compound & symmetry & case & theory & remark & result & measured \\
\hline
ZnPb$_3$O$_4$ & P4mm & - & PBE0@PBE & - & calculated energy gap 3.10 eV & - \\
ordered In$_{0.5}$Sc$_{0.5}$N & P3m1 & - & DFT (PBEsol) & - & a 3.536 Å; c 5.461 Å; ρ 5.274 g/cm³; average distance from each atom to its closest neighbor 2.111 Å; shortest interatomic distance involving In 2.149 Å & - \\
Pb$_2$MgMoO$_6$ & C2/m & - & LAK & - & calculated energy gap 1.77 eV & - \\
α-HgI$_2$ & P4$_2$/nmc & +2.4% biaxial strain in the (001) plane, other dimensions held & PBE+D3(BJ) & without LO-TO splitting & highest Γ-point phonon frequency 124 cm⁻¹ & unstrained HgI2 (red, P42/nmc): highest zone-centre phonon 144 cm⁻¹ (single crystal, B1g mode; some weaker modes not observed, Raman) \\
ordered W$_{0.5}$Mo$_{0.5}$Te$_2$ & P$\bar{6}$m2 & +1.6% uniaxial strain along [1-100] & vdW-DF-cx & - & strain-induced change in total energy 2.737 meV per atom; stress along the uniaxial loading direction (positive for tension) 2.010 GPa & - \\
orthorhombic tridymite (SiO$_2$) & C222$_1$ & - & MACE-MPA-0 (machine-learned potential) & - & cell volume per atom 15.8 A^3/atom & volume 15.08 Å³/atom (diffraction) \\
Cu4GaVO8 & I-4m2 & - & DFT (r2SCAN) & - & calculated energy gap 0.45 eV & - \\
Ge$_2$Bi$_2$Te$_5$ & R3m & -0.5% uniaxial strain along [1-100] & rev-vdW-DF2 & - & calculated energy gap 0.18 eV & - \\
TaV$_4$Al$_3$ & I4/mcm & - & DFT (PBE) & - & largest local spin magnetic moment μ$_{spin}$ 0.000 Bohr magnetons & - \\
Fe3NiB2 & Cmcm & -2% biaxial strain in the (001) plane & DFT (LDA) & - & total magnetic moment per atom 1.00 μB/atom & - \\
HgMnSe$_2$ & P3m1 & - & DFT (PBEsol) & - & calculated energy gap 0.00 eV & - \\
MoReSe$_3$Te & P3m1 & - & DFT (LDA) & - & density of states N(E) averaged over approximately E$_F$ ± 0.2 eV 0.584 states/eV per atom; largest local spin magnetic moment μ$_{spin}$ 0.000 Bohr magnetons & - \\